Within r2SCAN+rVV10, the (001) surface of Rh<sub>2</sub>Ni<sub>3</sub> (space group Immm) (19.2 Å thin film) is found to have a net moment of 0.9 μB per atom.
La<sub>2</sub>FeCoCGe<sub>2</sub> (space group Cm) was studied in PBEsol (remark: without LO-TO splitting), where its top optical phonon equals 855 cm⁻¹.
Within SG4, Pb substituting for Sn in Sr5Pd2Sn (space group Fmmm) (1 in 4) is found to have a density of states within about 0.4 eV of the Fermi level of 0.562 states/eV per atom.
Zr<sub>6</sub>FeAl<sub>2</sub> (space group P-62m) was studied in r2SCAN, where its density of states within about 0.4 eV of the Fermi level equals 1.002 states/eV per atom.
Within PBEsol, a substitutional Fe impurity at the Sn site in rock-salt SnTe (substitution level 1/16) is found to have a lattice constant a of 6.239 Å, a mean distance from the doped site to its 6 nearest neighbours of 2.874 Å and a change in volume per atom of -2.413 %.
A neutral Pt vacancy (site 2 of 3) in Pt5Al (space group P4/mmm) (54-atom cell) was studied in mBEEF, where its density of states within about 0.4 eV of the Fermi level equals 0.950 states/eV per atom.
Within HSE06, a neutral Ni-on-Co antisite defect (next to 4 Co, 2 Ir and 6 Ni) in IrCo<sub>6</sub>Ni<sub>5</sub> (space group Cmmm) (36-atom supercell, referenced to the pure elements) (remark: doubtful: it includes the strain energy of another functional's geometry) is found to have a defect formation energy of -0.2 eV.
A substitutional Pb impurity at the Rh site in A15 Nb<sub>3</sub>Rh (substitution level 1/8) was studied in r2SCAN, where its substitution energy equals 1.9 eV.
The (100) surface of PtNi<sub>6</sub>Zn<sub>2</sub> (space group C2/m) (15.1 Å thin film) was studied in MACE-MPA-0 (machine-learned potential), where its surface energy equals 2.0 J/m².
ordered Hf<sub>0.25</sub>Zr<sub>0.75</sub>Se<sub>2</sub> (space group R-3m) was studied in HSE06+D3(BJ), where its volume equals 24 Å³ per atom.
As measured, CdZn3O4 (alloy, P63mc) has a band gap of 2.46 eV (film, near-band-edge luminescence). The (100) surface of CdZn3O4 (space group I-42m) (11.7 Å film) was studied in HSE06, where its theoretical smallest direct gap equals 1.514 eV.
Within r2SCAN, the (11-20) surface of Ta<sub>2</sub>VC<sub>2</sub> (space group R-3m) (9.2 Å thin film) is found to have a density of states within about 0.2 eV of the Fermi level of 0.581 states/eV per atom.
The (100) surface of AgZnVO4 (space group I-4) (12.6 Å film) was studied in HSE06, where its theoretical smallest direct gap equals 3.968 eV.
A substitutional Li impurity at the Pd site (site 3 of 4) in Ti<sub>2</sub>Pd<sub>9</sub>Ge (space group P4/mmm) (substitution level 1/36) was studied in r2SCAN+SOC, where its density of states within about 0.4 eV of the Fermi level equals 0.355 states/eV per atom.
A neutral vacant Mg site (next to 12 Mg) in Mg<sub>14</sub>YSn (space group P-6m2) (32-atom simulation cell) was studied in HSE06, where its density of states within about 0.4 eV of the Fermi level equals 0.454 states/eV per atom.
A neutral Au-on-Mg antisite defect in Mg<sub>2</sub>MnAu<sub>9</sub> (space group P4/mmm) (24-atom simulation cell) was studied in PBEsol, where its mean outward shift of the defect site's first shell of neighbours equals 0.013 Å and its largest shift of a host atom equals 0.029 Å.
Within r2SCAN, a film with its surfaces parallel to the (110) planes of Y<sub>8</sub>RuCu<sub>2</sub> (~10 Å thick, indexed on the ordered crystal's axes, outermost Y replaced by Lu) (remark: doubtful) is found to have a work function of 3.0 eV.
Within r2SCAN+D3(BJ), a substitutional Br impurity at the Se site (site 2 of 3) in ordered GaTe<sub>0.125</sub>Se<sub>0.375</sub>S<sub>0.5</sub> (space group P1) (substitution level 1/6) is found to have a substitution energy of 1.1 eV.
Within AM05, a substitutional Ag impurity at the Pt site in BaPtSi<sub>3</sub> (space group I4mm) (substitution level 1/5) is found to have a density of states within about 0.4 eV of the Fermi level of 0.325 states/eV per atom.
A neutral Te vacancy (next to 2 Cd and 2 Zn) in Cd3ZnS3Te (space group P1) (32-atom cell, from the pure elements) was studied in r2SCAN, where its defect formation energy equals 2.7 eV.
Ca<sub>2</sub>ZrSnP<sub>3</sub>N (space group Pm) was studied in r2SCAN, where its density of states within about 0.4 eV of the Fermi level equals 0.116 states/eV per atom and its energy of mixing from Ca2ZrSnN4 and Ca2ZrSnP4 in the P2/m structure equals 70.16 meV/atom.
Within r2SCAN, the (110) surface of CrCo<sub>5</sub>Al<sub>4</sub> (space group P4/mmm) (6.0 Å thin film) is found to have a theoretical band gap of 0.0 eV.
A film with its surfaces parallel to the (110) planes of Ti<sub>3</sub>WRu<sub>2</sub> (~9 Å thick) was studied in PBEsol, where its work function equals 4.6 eV.
BeHgS2 (space group Pmn21) was studied in HSE06, where its volume equals 19 Å³ per atom.
Within r2SCAN+rVV10, a neutral vacant Co site in CoPtF<sub>6</sub> (space group P-31c) (48-atom supercell, referenced to the pure elements) (remark: doubtful: it includes the strain energy of another functional's geometry) is found to have a defect formation energy of 5.0 eV.
The (11-20) surface of Co<sub>2</sub>AgAl (space group P-6m2) (6.7 Å thin film) was studied in PBEsol+DMFT, where its theoretical band gap equals 0.0 eV.
Within r2SCAN+rVV10, MgRu2Ge2 (space group I4/mmm) is found to have a density of states within about 0.4 eV of the Fermi level of 0.343 states/eV per atom.
The (11-20) surface of SrIn2P2 (space group R-3m) (6.1 Å film) was studied in HSE06, where its theoretical band gap equals 0.3 eV.
A substitutional Pd impurity at the Ag site (next to 12 Ag) in Ag<sub>3</sub>Cu<sub>2</sub> (space group P4/mmm) (substitution level 1/24) was studied in r2SCAN, where its substitution energy equals -0.3 eV.
Measurements on ZrSe2 (P-3m1) find a smallest direct gap of 1.61 eV. Within HSE06+D3, ZrSe<sub>2</sub> (space group P-6m2) is found to have a theoretical smallest direct gap of 1.743 eV.
A substitutional Cd impurity at the Cu site in PdCuF<sub>6</sub> (space group R-3) (substitution level 1/4) was studied in r2SCAN, where its substitution energy equals -1.8 eV.
Within HSE06, a neutral vacant Cu site in Ir<sub>4</sub>CuGa<sub>3</sub> (space group I4/mmm) (32-atom simulation cell) is found to have a density of states within about 0.4 eV of the Fermi level of 0.243 states/eV per atom.